Calculated properties

TlCr(SeO4)2 in P-3 by DFT (r2SCAN) => mean Bader charge (Tl) 0.87 e, mean Bader charge (Cr) 1.97 e, mean Bader charge (Se) 2.99 e, mean Bader charge (O) -1.10 e
TaNb4Cu4Si4 in I4/m by DFT (r2SCAN) => elastic constant (C11) 317 GPa, elastic constant (C12) 143 GPa, elastic constant (C13) 136 GPa, elastic constant (C33) 310 GPa, elastic constant (C44) 136 GPa, elastic constant (C66) 118 GPa
Na2BaOS in Cmcm by r2SCAN shifted to the HSE06 gap => refractive index at 589 nm (along a) 2.01, refractive index at 589 nm (along b) 1.99, refractive index at 589 nm (along c) 2.00
Ti4TaIr5 in P4/mmm by DFT (r2SCAN) => electrons per atom (filled shells, Ti 3d) 2.8, band centre from the Fermi level (filled shells, Ti 3d) -2.93 eV, electrons per atom (filled shells, Ta 5d) 4.0, band centre from the Fermi level (filled shells, Ta 5d) -2.97 eV, electrons per atom (filled shells, Ir 5d) 7.9, band centre from the Fermi level (filled shells, Ir 5d) -3.65 eV
AcCuSn in P63/mmc by hybrid DFT (HSE06) => calculated band gap 0.00 eV
silver(III) fluoride in Pnma by hybrid DFT (HSE06) => calculated band gap 2.08 eV
BaIrCuAl5 in Imm2 by DFT (r2SCAN) => unscreened plasma energy of free electrons 4.36 eV, least unscreened plasma energy over polarisations 3.47 eV, lowest plasmon 12.90 eV, plasmonic quality −ε1/ε2 at 633 nm 0.35, sunlight absorbed by an opaque piece 40 %, daylight through a 10 nm film 28 %
CaMg2Pt in Pnma by DFT (r2SCAN) => mean Bader charge (Ca) 1.32 e, mean Bader charge (Mg) 1.29 e, mean Bader charge (Pt) -3.89 e
BaMgZn in C2/m by DFT (r2SCAN) => absorption of a small sphere in water (400 to 700 nm) 23 μm²/μm³, absorption of a small sphere in water (700 to 1350 nm) 7.4 μm²/μm³
Ca2Pt6GeP in Pmmn by DFT (r2SCAN) => field gradient Vzz (Ca) 0.70 ×10²¹ V/m², field gradient's asymmetry (Ca) 0.45, quadrupole coupling size (Ca) 0.690 MHz, highest NQR line (Ca) 0.145 MHz, field gradient Vzz (Ge) -6.72 ×10²¹ V/m², field gradient's asymmetry (Ge) 0.35
Y2MgAu2 in P4/mbm by DFT (r2SCAN) => colour CIELAB (L*) 78, colour CIELAB (a*) 2, colour CIELAB (b*) 0.00, colour CIELAB (C*) 2
MgFeO3 in R-3 by r2SCAN+U => gap slope with pressure 11.4 meV/GPa, calculated gap slope with log volume -1.87 eV, calculated least direct gap slope with log volume -1.94 eV, log moment slope with log volume 0.26, hydrostatic bulk modulus 164 GPa
Ca2NbVO6 in P21/c by r2SCAN+U => electron density of states mass 1.9 m_e, effective density of conduction states at 300 K 6.4e+19 per cm³, distance to the next conduction band of its spin 0.15 eV, hole mass 7.7 m_e, hole density of states mass 9.4 m_e, effective density of valence states at 300 K 7.3e+20 per cm³
Sc6HfS8 in Fm-3m by DFT (r2SCAN) (remark: metallic, and in good metals electrons carry most of the heat) => bulk over shear modulus 1.62, longitudinal sound speed 6.41 km/s, transverse sound speed 3.73 km/s, mean sound speed 4.14 km/s, Debye temperature 465 K, minimum lattice thermal conductivity 1.1 W/(m K)
Sm2Tl in Pmmn by DFT (r2SCAN) => volume 29.7 Å³/atom; vs experiment: Sm2Tl (P63/mmc): volume = 29.01 Å³/atom (diffraction)
Mg2Se3O8 in C2/c by r2SCAN+SOC => valence spin splitting 0.00 meV, valence spin splitting coefficient α 0.00 eV Å, conduction spin splitting 0.00 meV, conduction spin splitting coefficient α 0.00 eV Å